Simulation summary

With rVV10+SOC, we obtain for TiVTaS6 (P3m1) a magnetization M of 0.11 μB per atom.
In experiments on Mg0.75Cd0.25Te (alloy, F-43m), the band gap is 2.8 eV (film). Calculations on ordered Mg0.75Cd0.25Te (P-43m) (under uniaxial strain of -1% in the [111] direction) with r²SCAN yield a computed lowest direct bandgap of 2.359 eV.
Calculations on Ti4Nb7Mo (I4/mmm) with HSE yield an E_f of 0.08 eV atom⁻¹.
Calculations on Al5As4Sb (Imm2) with r2SCAN+D3(BJ) yield an E_f of -0.51 eV atom⁻¹.
With HSE03, we obtain for Pb3CdSe2Te2 (R-3m) an average volume per atom of 30.2 A^3/atom.
With r²SCAN, we obtain for ScAlN2 (I41/amd) a lowest q = 0 optical phonon frequency ν_opt (minus sign if imaginary) of 83.05 1/cm.
Calculations on WRu2Ge (P4/mmm) with optB86b-vdW yield an E_f of -0.08 eV atom⁻¹.
With GGA-PBEsol, we obtain for Nb4B2SnO (P-6m2) an E_f of -0.84 eV atom⁻¹.
With PET-OMat-S (machine-learned potential), we obtain for Al2Ga3N4P (Imm2) a bulk modulus of 140 GPa.
With HSE, we obtain for Cs2PbI4 (C2/m) a lowest q = 0 optical phonon frequency ν_opt (minus sign if imaginary) of 28.49 1/cm.
With GGA-PBEsol, we obtain for SrIr3Ga2 (P6/mmm) an E_f of -0.45 eV atom⁻¹.
With r²SCAN, we obtain for NbIrCo (P63/mmc) (+3.6% uniaxial strain along [11-20]) (remark: without LO-TO splitting) a highest phonon wavenumber at q = 0 (without LO–TO splitting) of 248 1/cm.